[r²SCAN+SOC] YRu₂GeSi in I4mm, no. 107, +3% biaxial strain in the (001) plane, other dimensions held (remark: doubtful: the average over energy may be far from the value at the Fermi level itself, and can even change the other way): density of electronic states g(E) within roughly 0.2 eV on either side of the Fermi level = 0.437 states/eV per atom
[SevenNet-l3i5 (machine-learned potential)] Sc₂S in P6₃mc, no. 186: cell volume per atom = 20.9 Å³/atom
[DFT-LDA] Ga₂AlSbTe₃ in Cm, no. 8: ΔHf = -0.28 eV per atom
[HSE] hcp Au in P6₃/mmc, no. 194: density of electronic states g(E) within roughly 0.2 eV on either side of the Fermi level = 0.262 states/eV per atom, mean carrier speed at the Fermi energy = 14.27 10⁵ m/s
[HSE] Cu₂HgGeSe₂Te₂ in Fmm2, no. 42 (remark: doubtful): theoretical minimum direct band gap = 0.370 eV
[r²SCAN] GaAl6Sb4As3 in R3m: electron band mass = 0.12 m_0
[MS-PBEl] In5PSb4 in Imm2 (remark: doubtful: it includes the strain energy of another functional's geometry): ΔHf = -0.11 eV per atom
[MEAM (force field)] Co₅NiAl₂ in I4/mmm, no. 139 (remark: doubtful: the cell and its end members may not have kept one structure): energy of mixing ΔE_mix (reference states: Ni₃Al and Co₃Al, both in space group Pm-3m) = -4.178 meV atom⁻¹
[PET-OMat-S (machine-learned potential)] Li2PtO2 in Immm: cell volume per atom = 10.8 Å³/atom
[r²SCAN+rVV10+SOC] HfSn₂S₄Se₂ in Cm, no. 8: ΔHf = -0.90 eV per atom
[MS-B86bl] TaNbAs2 in Pc: cell volume per atom = 17.3 Å³/atom
[PET-OMAD-S (machine-learned potential)] InAl₂N₃ in Cmc2₁, no. 36: bulk elastic modulus = 173 GPa
[GGA-PBEsol] Ba₂Fe₂OSe₂F₂ in I4/mmm, no. 139: cell volume per atom = 18.3 Å³/atom; vs measured: volume = 19.08 Å³/atom (293 K, diffraction)
[SCAN+rVV10] SrRu₂GeAs in I4mm, no. 107: density of electronic states g(E) within roughly 0.4 eV on either side of the Fermi level = 0.445 states/eV per atom
[MACE-MPA-0 (machine-learned potential)] Mg₃CuGa₃Ge₂ in P-62m, no. 189: min. optical phonon freq. at Γ (imag. as negative) = 70.35 1/cm
[GGA-PBEsol] VW₂MoSi₈ in Pmmm, no. 47: bulk elastic modulus = 217 GPa
[HSE] B2 TiRu in Pm-3m, -1.5% uniaxial strain along [111]: cell volume per atom = 14.2 Å³/atom; vs measured: unstrained TiRu (Pm-3m): volume = 14.42 Å³/atom (diffraction)
[DFT-LDA] TaVSiC₃ in P3m1, no. 156 (remark: doubtful: it includes the strain energy of another functional's geometry): ΔHf = 0.10 eV per atom
[HSE] Cs₂MoOBr₅ in I4mm, no. 107, -3% biaxial strain in the (001) plane (remark: without LO-TO splitting): highest-frequency Γ mode without LO–TO splitting = 1017 1/cm
[r²SCAN+D3(BJ)-ATM] Sn3Si2Ge2C3 in Cm: ΔHf = 0.46 eV per atom
[DD-RSH-CAM] ordered In₁.₅Al₀.₅S₃ in Cm, no. 8, at 2 GPa: theoretical VBM–CBM gap = 1.90 eV
[r²SCAN] AgAuI₂ in P6₃/mmc, no. 194: static dielectric constant κ = 7.4
[HSE] In₂AlGaNAs₃ in Cm, no. 8: theoretical minimum direct band gap = 0.626 eV
[r²SCAN] LaIrGe in P63/mmc: ΔHf = -0.91 eV per atom